Calculated properties

Au3Na2KC6 (C2/m) by EV93 → theoretical band gap Eg 1.89 eV
TiLi2I6 (R-3) by PET-OMAD-S+D3(BJ) (machine-learned potential) → B0 23 GPa
GaCa2Sr (P4/mmm) by HSE12s → lowest Γ-point phonon frequency excluding acoustic modes (imaginary reported as negative) 58.17 cm⁻¹
Ge2STe (Pmn2_1) by r2SCAN+rVV10 → theoretical direct gap Eg,dir 0.884 eV
Zn2NbTi (P4/mmm) by DFT (PBEsol) → direction-averaged ρλ 10.19 10⁻¹⁶ Ω m², in-plane ρλ product 8.513 10⁻¹⁶ Ω m², (ρλ)_c 16.85 10⁻¹⁶ Ω m², νH 0.308, isotropic aggregate VP 5.500 km s⁻¹, transverse elastic wave velocity in the polycrystal 2.894 km s⁻¹
CaSrSbI (R3m) by DFT (PBEsol) → B0 26 GPa
In2SbAs (P-4m2) by PBE0 (remark: doubtful: the run may have ended in a false, metastable or unconverged electronic or spin state) → theoretical band gap Eg 0.00 eV [observed: InAs0.50Sb0.50 (alloy, zinc blende, F-43m): band gap 0.11 eV (film, 5 K, magneto-infrared transmission)]
15R-zinc sulphide (R3m) by revPBE0 → theoretical direct gap Eg,dir 4.235 eV [observed: ZnS (cubic, F-43m): band gap 3.8 eV (single crystal)]
Sr2Sb2O2S3 (C2/m) by r2SCAN meta-GGA → mean atomic volume 22.0 Å³ per atom
PtRhCu2 (Cmmm) by r2SCAN meta-GGA → density of states N(E) averaged over approximately EF ± 0.2 eV 1.359 states/eV per atom, ⟨vF⟩ 2.833 10⁵ m/s, unscreened plasma energy averaged over polarisation directions 6.108 eV, direction-averaged ρλ 6.052 10⁻¹⁶ Ω m²
1T-hafnium disulphide, [11-20] axis strained uniaxially by +1.5% by r2SCAN+D3(BJ) → theoretical direct gap Eg,dir 2.163 eV
K2PdS2 (Cmc21) by r2SCAN+D3(BJ)-ATM → theoretical direct gap Eg,dir 1.764 eV